Simulation summary

According to evGW@r2SCAN, SrO2 [Cmcm] (+1.5% uniaxial strain along [001]) has a calculated bandgap energy of 6.36 eV. According to HISS, Zn2Eu3Ba [P4mm] has a calculated bandgap energy of 0.00 eV. At the OFR2 level, W2TaNbSi2 [Fmm2] shows a calculated bandgap energy of 0.00 eV. According to revPBE0, GaSc2Y3N6 [P3m1] has a calculated bandgap energy of 1.91 eV. At the HSE level, Al3GaP2As2 [Amm2] (at p = 4 GPa) shows a calculated bandgap energy of 1.84 eV. At the r²SCAN level, Zn2CdMgS4 [P-42m] shows a calculated bandgap energy of 2.59 eV. At the PBE0 level, InSc2N3 [P-3m1] (-2.4% (0001) biaxial strain) shows a calculated bandgap energy of 2.63 eV. At the evGW@r2SCAN level, In3GaAs4 [P-4m2] shows a calculated bandgap energy of 0.46 eV. In the lab, In3GaAs4 (alloy, F-43m) shows a band gap of 0.57 eV (13 K, photoluminescence).